First-principles data

B$_{3}$C$_{2}$Hf$_{15}$N$_{10}$ [Cm, monoclinic], distant pair by r2SCAN+SOC -> density of states within about 0.4 eV of the Fermi level 0.210 states/eV per atom
(001)-oriented NaCl-type NpSb surface, thickness t = 15.3 Å by SevenNet-0 (machine-learned potential) -> surface energy 0.6 J/m2
Br$_{6}$Mg$_{2}$V [C2/m, monoclinic], ultrathin sheet, 2-layer stack by r2SCAN+D3(BJ) -> mean distance to the nearest neighbour 2.650 Å, height between the outermost atoms 9.277 Å, mean spacing of the layers 6.268 Å
LuO$_{8}$ScV$_{2}$ [I$\bar{4}$, tetragonal] by GGA-PBEsol -> energy of mixing from ScVO4 and LuVO4 in the I41/a structure 6.024 meV/atom
InNbO$_{3}$, $\mathrm{v_{In}}$[0] defect in a sheet, calculated in a cell of 30 atoms by r2SCAN+rVV10 (remark: doubtful) -> ionization energy 5.9 eV
Al$_{3}$InSr$_{4}$ [Pm, monoclinic] by PET-OMat-S (machine-learned potential) -> elastic Debye temperature 217.2 K
MgNa$_{4}$Se$_{8}$Si$_{2}$Zn [Amm2, orthorhombic] by vdW-DF-cx (remark: doubtful: it includes the strain energy of another functional's geometry) -> energy of mixing from MgNa2SiSe4 and ZnNa2SiSe4 in the I-42m structure 1.957 meV/atom
Nb$_{2}$Ta$_{6}$Ti [P$\bar{3}$m1, trigonal] by r2SCAN meta-GGA -> density of states within about 0.2 eV of the Fermi level 1.354 states/eV per atom
pyrite-type MgO$_{2}$ by DD-RSH-CAM -> calculated widest gap near the Fermi level 9.226 eV, calculated gap between filled and empty levels 9.226 eV; vs expt.: MgO2 (Pa-3): optical gap 4.41 eV (nanostructure, UV-Vis absorption)
Ba$_{2}$MnO$_{2}$S$_{4}$Sr [I4/mmm, tetragonal] by OFR2 (remark: doubtful: it includes the strain energy of another functional's geometry) -> energy of mixing from Ba2SrMnO6 and Ba2SrMnS6 in the Fm-3m structure 13.52 meV/atom
MgGa2SnAs4 [I-42m], Cd substituting for Ga, 1 in 10 by HSE06 hybrid DFT (remark: doubtful: it includes the strain energy of another functional's geometry) -> substitution energy 1.4 eV
Au$_{2}$CuSn$_{3}$ [Cmcm, orthorhombic] by rev-vdW-DF2 -> density of states within about 0.4 eV of the Fermi level 0.383 states/eV per atom
NaPZn [P6$_{3}$/mmc, hexagonal], $\mathrm{v_{Na}}$[0] defect, 24 atoms per supercell, pure elements as reference by r2SCAN meta-GGA (remark: doubtful) -> defect formation energy 2.1 eV
AgSiSr [P6$_{3}$/mmc, hexagonal] by optB88-vdW -> density of states within about 0.4 eV of the Fermi level 0.688 states/eV per atom
(110)-oriented PbSe$_{2}$Sr surface [P4/mmm, tetragonal], thickness t = 9.2 Å by DFT-LDA (remark: doubtful: it includes the strain energy of another functional's geometry) -> surface energy 0.4 J/m2
Hf$_{3}$Ru$_{4}$Zr [Pmmm, orthorhombic], $\mathrm{v_{Hf}}$[0] defect (site 1 of 2), 32 atoms per supercell, pure elements as reference by HSE06 hybrid DFT (remark: doubtful: it includes the strain energy of another functional's geometry) -> defect formation energy 4.6 eV
Ti5Mo3Al4N4 [P3m1] by HSE06 hybrid DFT -> density of states within about 0.4 eV of the Fermi level 0.395 states/eV per atom
GaNTi$_{2}$ [P6$_{3}$/mmc, hexagonal], $\mathrm{Ge_{Ga}}$ defect, 1/8 substitution by HSE06 hybrid DFT -> density of states within about 0.4 eV of the Fermi level 0.315 states/eV per atom
BaLaAu2Zn2 [P-3m1], Ga substituting for Zn, 12.5% Ga by GGA-PBEsol -> density of states within about 0.4 eV of the Fermi level 0.704 states/eV per atom
AgCo$_{5}$Cu$_{2}$Ni$_{4}$ [Cm, monoclinic] by r2SCAN meta-GGA -> volume 11 Å³/atom
SrPtGa [P-6m2], (11-20) surface, 10.8 Å film by r2SCAN meta-GGA -> mean distance to the nearest neighbour 2.710 Å, distance between the film's outermost nuclei 8.681 Å, shortest distance between two atoms 2.405 Å
Cu$_{2}$MgO$_{8}$P$_{2}$ [P1, triclinic], $\mathrm{P_{i}}$[0] defect, 26 atoms per supercell, pure elements as reference by AM05 (remark: doubtful: it includes the strain energy of another functional's geometry) -> defect formation energy 1.4 eV
ZrRu2Si2, (100) film, about 8 Å thick (on the ordered crystal's own axes), with Pd for the outermost Ru by HSE06 hybrid DFT -> density of states within about 0.2 eV of the Fermi level 0.428 states/eV per atom, spin polarisation near the Fermi level 13.35 %, largest spin moment on one atom 0.331 μB
(100)-oriented AlGa$_{2}$In$_{2}$Sb$_{5}$ surface [I$\bar{4}$m2, tetragonal], thickness t = 4.4 Å by r2SCAN meta-GGA -> ionization energy 5.0 eV
(11$\bar{2}$0)-oriented HfN$_{2}$Zr surface [P$\bar{6}$m2, hexagonal], thickness t = 4.7 Å by r2SCAN meta-GGA -> work function 3.8 eV
(110)-oriented HfMg$_{3}$Ni$_{4}$ surface [P4/mmm, tetragonal], thickness t = 8.7 Å by GAM -> work function 3.8 eV
(101)-oriented Al$_{5}$TaTi$_{4}$ surface [P4/mmm, tetragonal], thickness t = 8.3 Å by AM05 (remark: doubtful: it includes the strain energy of another functional's geometry) -> surface energy 2.3 J/m2
NbNi$_{9}$Si$_{2}$ [P4/mmm, tetragonal], $\mathrm{Ag_{Ni}}$ defect (site 1 of 4), 1/36 substitution by GGA-PBEsol -> substitution energy 2.3 eV
(101)-oriented Ga$_{8}$Sn surface [I4/mmm, tetragonal], thickness t = 8.0 Å by HSE12 (remark: doubtful: it includes the strain energy of another functional's geometry) -> surface energy 0.4 J/m2
(11$\bar{2}$0)-oriented N$_{4}$NbTa$_{2}$V surface [P$\bar{6}$m2, hexagonal], thickness t = 5.8 Å by r2SCAN+rVV10 -> work function 4.3 eV
Nb3Au2 [I4/mmm], Sn substituting for Au, 1 in 10 by r2SCAN+SOC -> density of states within about 0.4 eV of the Fermi level 0.575 states/eV per atom
InSe$_{3}$Y$_{4}$ [I4/mmm, tetragonal], $\mathrm{H_{i}}$[0] defect, calculated in a cell of 32 atoms by BEEF-vdW -> density of states within about 0.4 eV of the Fermi level 0.322 states/eV per atom